{"formula": "Rb2PtF6 (rubidium hexafluoroplatinate(IV))", "sg": "P-3m1", "case": "applied [11-20]–[1-100] shear of +0.75%", "xc": "DFT-r2SCAN", "lowest zone-center optical phonon frequency (negative if imaginary) [1/cm]": 75.89, "average high-frequency dielectric constant": 2.370, "static refractive index n(0) averaged over directions": 1.540, "experiment": "unstrained Rb2PtF6 (P-3m1): refractive index 1.512 (powder, at 589 nm, along c, grain immersion in white light)"}
{"formula": "Co2Ni3Si10", "sg": "I4/mmm", "case": "-4.5% equibiaxial strain in (001)", "xc": "PET-OMat-S (machine-learned potential)", "strain energy [meV per atom]": 29.62, "mean in-plane stress σ_∥ (positive = tensile) [GPa]": -8.624}
{"formula": "ordered AlSe0.625S0.375", "sg": "Pm", "case": "+2.4% equibiaxial strain in (001)", "xc": "PBE+D3(BJ)", "longest Al bond length in the first coordination shell [angstrom]": 2.566, "lattice strain Δd/d_0 of the (001) planes [%]": -1.303}
{"formula": "HgK4P2", "sg": "R-3m", "xc": "rev-vdW-DF2", "remark": "doubtful", "hole eff. mass (directional harmonic avg.) [m_e]": 2.220}
{"formula": "Al2O6SnSr", "sg": "P4/mmm", "xc": "rigid-ion Morse (force field)", "lowest zone-center optical phonon frequency (negative if imaginary) [1/cm]": -139.6}
{"formula": "CuGaO4Si", "sg": "C2/m", "xc": "AM05", "calculated electronic band gap [eV]": 0.21}
{"formula": "ordered Hg0.8Zn0.2S", "sg": "R3m", "case": "-0.8% equibiaxial strain in (10-10)", "xc": "MACE-MPA-0 (machine-learned potential)", "V/N [Å³/atom]": 25.5}
{"formula": "AlGaIn2Se6", "sg": "P-6m2", "xc": "DFT-PBEsol", "remark": "doubtful", "isotropic shear modulus μ (Hill approximation) [GPa]": 19.35, "VRH Young's modulus [GPa]": 52.80, "C11 [GPa]": 86.14, "C12 [GPa]": 69.28, "C13 [GPa]": 37.37, "C33 [GPa]": 122.3}